Task: estimate the HSE06@PBE result for InBr [Cmcm].
Answer: calculated minimum direct band gap 1.744 eV
Experimentally, it has a smallest direct gap of 2.33 eV (2 K, polarised reflection).

Task: estimate the GGA-PBE result for a (100) slab of Ga2BAs3 [Imm2] (7.6 Å thin film).
Answer: calculated minimum direct band gap 0.585 eV

Q: What does HSE06 hybrid DFT give for a (110) slab of ordered PbS0.5Se0.5 [P4mm] (12.3 Å thin film)?
A: The calculated minimum direct band gap is 1.653 eV.
As measured, bulk PbS0.5Se0.5 (alloy, Fm-3m) has a band gap of 0.33 eV (300 K).

Task: estimate the HSE06@PBE result for a (0001) slab of rh-In2O3 (9.7 Å thin film).
Answer: calculated minimum direct band gap 2.830 eV
When bulk In2O3 (cubic bixbyite, Ia-3) is measured, the band gap is 2.9 eV.

Task: estimate the HSE06@PBE result for a sheet of Li4OI2 [I4/mmm] (3 layers).
Answer: calculated minimum direct band gap 5.665 eV

Q: What does HSE06@PBE give for a (010) slab of InGaAlP3 [Imm2] (5.9 Å thin film)?
A: The calculated minimum direct band gap is 1.464 eV.

Task: estimate the HSE06 hybrid DFT result for the (100) surface of SrCaTi2O6 [I-42m] (8.1 Å film).
Answer: calculated minimum direct band gap 4.042 eV

Task: estimate the GGA-PBEsol result for 2H delafossite CuGaO2.
Answer: calculated minimum direct band gap 1.649 eV
In experiments on CuGaO2 (Pna21), the band gap is 1.47 eV (powder, diffuse reflectance absorption edge).